monoclinic intermetallic IrCo2(001) surface (C2/m), film thickness 5.8 Å | PBEsol | density of electronic states g(E) within roughly 0.2 eV on either side of the Fermi level 1.228 states/eV per atom | spin polarisation near the Fermi level -25.21 % | maximum spin magnetic moment on a single atom 1.825 μB
La2Ir3Hg (R-3m) | PBEsol | density of electronic states g(E) within roughly 0.4 eV on either side of the Fermi level 0.724 states/eV per atom | frequency of the highest optical mode at Γ in the computed cell 213.2 cm^-1
tetragonal Rb2Li2STe (P4mm) | HSE06 | calculated band gap 3.30 eV
Gd2S3-type Sc2O3 (Pnma) | MACE-MPA-0 (machine-learned potential) | bulk modulus 137 GPa; vs measured: Sc2O3 (Ia-3): bulk modulus = 188 GPa (isothermal)
monoclinic CdAs4 (cadmium arsenide) (P21/c) | BEEF-vdW | atomic volume 26.1 Å3/atom
Pd2Ni2AgIn5 (P3m1), neutral Ni vacancy (site 2 of 2), 30-atom cell, from the pure elements | r²SCAN+rVV10 | formation energy E_f 0.40 eV
cubic intermetallic MgTaRuCo (F-43m), Rh replacing Co, 1 in every 8 substituted | HSE06 | density of electronic states g(E) within roughly 0.4 eV on either side of the Fermi level 0.124 states/eV per atom
monoclinic Cd2HgTe3 (cadmium mercury telluride) (C2), vanadium replacing Cd, 25% V-doped | AM05+U (remark: doubtful: the moment doesn't fit the electron count, so bands are partly filled on this k-mesh) | net spin magnetisation per cell 2.792 μB | maximum spin magnetic moment on a single atom 2.602 μB